Computed values

r²SCAN+D4 gives ScTeI in #59 a G of 16 GPa and a Young's modulus of 38 GPa.
DFT-r2SCAN predicts that titanium aluminum carbide (Ti2AlC) in #166 has a calculated energy band gap of 0.00 eV. Experimentally, Ti2AlC (MAX phase, P63/mmc) has a band gap of 0 eV (a metal, no gap).
DFT-r2SCAN predicts that MgAl2O4 (magnesium aluminate) in #74 has a compression modulus of 211 GPa. As measured, MgAl2O4 (Fd-3m) has a bulk modulus of 197.4 GPa (293 K, resonant sphere technique).
DFT-r2SCAN gives tin arsenide (Sn4As) in #166 a compression modulus of 52 GPa.
DFT-r2SCAN predicts that nickel aluminum germanide (Ni4Al3Ge) in #229 has a compression modulus of 180 GPa.
DFT-PBEsol predicts that Bi2O3 in Pbca has a calculated energy band gap of 2.19 eV. In experiments on Bi2O3 (β), the band gap is 2.75 eV (powder, particles about 150 nm).
HSE06+D3 gives hafnium niobium nitride (HfNbN3) in #148 a calculated energy band gap of 2.62 eV.
DFT-HSE06 gives sodium silver gallium telluride (NaAgGa2Te4) in #121 a calculated energy band gap of 0.95 eV.
DFT-r2SCAN gives the (104) facet of Sr-Pd-Al compound SrPd2Al2 in #129 a surface formation energy of 1.07 J/m².
r²SCAN+U, from the elastic constants predicts that α-vanadyl sulfate in #85 has a longitudinal elastic wave velocity of the polycrystalline aggregate of 5.85 km/s, a S-wave velocity VS of the polycrystalline aggregate of 3.70 km/s and a Debye temperature (TD) derived from the elastic tensor of 520 K.
Boltzmann equation in r²SCAN+U, with Ti's mass set to 183.8 predicts that titanium tungsten oxide (TiW3O8) in #6 (temperature: 300, grain: 50, mass of: Ti, mass: 183.8) has a directionally averaged κL at 300 K from the r2SCAN+U phonon BTE with one element's mass altered of 6.71 W m⁻¹ K⁻¹, a κL along the highest-κL direction with one element's mass modified (BTE, r²SCAN+U, 300 K) of 7.35 W m⁻¹ K⁻¹, a κ_lat along the lowest-conductivity axis (T = 300 K, BTE, r²SCAN+U, mass of one atomic species changed) of 6.01 W m⁻¹ K⁻¹, a κL,max/κL,min at 300 K with the mass of one element modified (r²SCAN+U, BTE) of 1.22, a mean lattice thermal conductivity κl at 300 K with all elements monoisotopic and one assigned a different mass (Boltzmann transport, r2SCAN with a Hubbard U) of 6.77 W m⁻¹ K⁻¹ and a mean relative phonon linewidth at 300 K (BTE, r2SCAN+U, one element's mass changed) of 1.12 %.
DFT-r2SCAN gives ordered ZnTe0.5S0.5 in #8 a cell volume per atom of 23.8 Å^3/atom.
DFT-r2SCAN gives Ba2Sr4Ge3N4 in Ccce a cell volume per atom of 25.6 Å^3/atom.
DFT-r2SCAN gives the (10-10) facet of AlBiTeO6 in #163 a surface formation energy of 1.02 J/m².
DFT-r2SCAN predicts that the (001) surface of Nd2SbO in P4/nmm has an E_vac − EF of 2.16 eV.
r²SCAN+rVV10 gives MgO (magnesium oxide) in #225 a calculated energy band gap of 5.70 eV. As measured, MgO (Fm-3m) has a band gap of 7.8 eV.
DFT-r2SCAN gives the (10-14) facet of ordered In0.5Al0.5BO3 in #148 a surface formation energy of 0.96 J/m².
DFT-r2SCAN gives the (010) facet of cobalt iron nitride (CoFe2N3) in #44 an E_vac − EF of 4.97 eV.
Boltzmann equation in PET-MAD, on a structure that the potential relaxed and DFT didn't predicts that potassium thallium telluride (KTlTe) in #62 (temperature: 300) has an average phonon linewidth as a percentage of frequency at 300 K from a BTE calculation with a machine learning potential (MLP) of 7.32 %.
r²SCAN+rVV10 predicts that SrPdH6 in F-43m has a cell volume per atom of 12.8 Å^3/atom.
DFT-r2SCAN predicts that ordered PbSn0.5Ge0.5Te2 in #8 (temperature: 300) has a lattice thermal conductivity along the c axis at 300 K (BTE, r2SCAN) of 0.72 W m⁻¹ K⁻¹.
DFT-PBEsol gives the (001) facet of cesium vanadium selenide (Cs5V2Se6) in #12 (remark: perhaps lowered by a distortion) a surface formation energy of 0.14 J/m².
DFT-r2SCAN gives the (100) facet of KSbTe2 in #227 a surface formation energy of 0.10 J/m².
DFT-r2SCAN predicts that the (102) facet of niobium technetium nickel boride (Nb5TcNi2B6) in #38 (nonmagnetic calculation) has a surface formation energy of 3.30 J/m².